Simulation summary

With SevenNet-0 (machine-learned potential), we obtain for monoclinic SnHfSi₂O₈ (space group C2) (remark: without LO-TO splitting) a highest phonon wavenumber at q = 0 (without LO–TO splitting) of 1104 cm^-1.
With DFT-PBE, we obtain for rhombohedral V₃Sb₂ (space group R-3m) (biaxially strained by -2% in the (0001) plane) a DOS near EF (about ±0.2 eV) of 0.813 states/eV per atom, an E_strained − E_unstrained of 13.44 meV atom⁻¹ and a mean biaxial stress (tension positive) of -6.220 GPa.
Calculations on Ge3Si5 (space group Pm) (-0.8% uniaxial strain along [100]) with DFT-PBE yield a maximum first-shell Ge–neighbour separation r_max of 2.487 angstrom and a ⟨ε⊥⟩ of 0.140 %.
With PET-OMat-S (machine-learned potential), we obtain for trigonal Hg₃Cd₃SeTe₅ (space group P3m1) a minimum optical phonon frequency ω_min at the Γ point (imaginary modes negative) of 16.08 cm^-1.
With PET-OMat-S (machine-learned potential), we obtain for hexagonal Ru₂IrNi (space group P-6m2) a modulus of rigidity (Hill average) of 128.5 GPa, a modulus of elasticity (Hill average) of 333.7 GPa, a C11 of 476.3 GPa, a C12 of 181.5 GPa, a C13 of 172.9 GPa and a C33 of 474.3 GPa.
Calculations on zinc-blende GaAs (space group F-43m) (-2% biaxial strain in the (110) plane) with DFT-PBE (remark: doubtful: it includes the strain energy of another functional's geometry) yield an E_strained − E_unstrained of 21.03 meV atom⁻¹.
Experiment gives GeBi2Te4 (R-3m) a volume of 29.61 Å³/atom (diffraction). Calculations on rhombohedral GeBi₂Te₄ (space group R-3m) with rVV10 yield an average volume per atom of 33.9 A^3/atom.
Calculations on hexagonal PtMoTe₄ (space group P-6m2) with DFT-PBEsol yield a DOS near EF (about ±0.2 eV) of 0.442 states/eV per atom.
Calculations on tetragonal scandium orthotantalate (ScTaO₄) (space group P-4m2) (under 3 GPa) with HSEsol yield a calculated band gap of 4.00 eV.
Calculations on rutile-type calcium dichloride (under 3 GPa) with SCAN yield an average electron effective mass of 0.82 m₀.
With SCAN, we obtain for hexagonal Li₈TiO₆ (space group P6₃cm) a calculated direct gap Eg,dir of 4.638 eV.
Calculations on cubic RuFe (space group Pm-3m) with PET-OMat-S (machine-learned potential) yield a modulus of rigidity (Hill average) of 92.53 GPa, a modulus of elasticity (Hill average) of 238.0 GPa, a C11 of 248.2 GPa, a C12 of 153.9 GPa, a C44 of 145.0 GPa and a Poisson's ratio (Hill) of 0.286.
With DFT-PBEsol, we obtain for cubic PdPt₃ (space group Pm-3m) ([110], [001] shear strain component = +3.6%) a DOS near EF (about ±0.2 eV) of 1.764 states/eV per atom, an E_strained − E_unstrained of 5.024 meV atom⁻¹ and a shear stress τ of 3.314 GPa.
Calculations on trigonal Co₂NiAl₆ (space group P-3m1) with PET-OMat-S (machine-learned potential) (remark: without LO-TO splitting) yield a highest phonon wavenumber at q = 0 (without LO–TO splitting) of 311 cm^-1.
With AM05, we obtain for Ag2CoSn (space group Fm-3m) an average volume per atom of 16.3 A^3/atom.
Calculations on orthorhombic lead scandium tantalum oxide (Pb₂ScTaO₆) (space group Pmm2) with r2SCAN+rVV10 (remark: doubtful: it includes the strain energy of another functional's geometry) yield a ΔHf of -2.65 eV atom⁻¹.
Calculations on InGaN2 (space group R3m) (+0.5% uniaxial strain along [0001]) with DFT-PBEsol yield an E_strained − E_unstrained of 0.263 meV atom⁻¹ and an applied uniaxial stress (σ > 0 for tension) of 1.375 GPa.
Experimentally, SnS2 (P-3m1) has a smallest direct gap of 2.88 eV (CdI2 type, single crystal, forbidden direct transitions, optical absorption). With DFT-HSE06, we obtain for 2H-stannic sulfide (space group P-3m1) a calculated direct gap Eg,dir of 2.674 eV.
Calculations on cubic osmium monosilicide (OsSi) (space group Pm-3m) ([110], [001] shear strain component = +4.5%) with MACE-MPA-0 (machine-learned potential) yield an E_strained − E_unstrained of 5.531 meV atom⁻¹ and a shear stress τ of 3.134 GPa.
With PET-OMat-S (machine-learned potential), we obtain for orthorhombic BaCuF₄ (space group Cmc2₁) (+2% strain applied along the [100] axis) an E_strained − E_unstrained of 0.478 meV atom⁻¹ and an applied uniaxial stress (σ > 0 for tension) of 0.521 GPa.
With DFT-PBE, we obtain for orthorhombic Sn₂GeC (space group Pmm2) (remark: without LO-TO splitting) a highest phonon wavenumber at q = 0 (without LO–TO splitting) of 593 cm^-1.
With DFT (LDA), we obtain for monoclinic Ge₂Si (space group C2/m) (under 2 GPa) a minimum optical phonon frequency ω_min at the Γ point (imaginary modes negative) of 88.16 cm^-1.
With DFT-r2SCAN, we obtain for hexagonal YRuB (space group P-62m) (remark: doubtful: it includes the strain energy of another functional's geometry) a ΔHf of -0.28 eV atom⁻¹.
With rVV10, we obtain for monoclinic ordered Bi₂Se₀.₅S₀.₅ (space group Pc) a DOS near EF (about ±0.4 eV) of 0.476 states/eV per atom.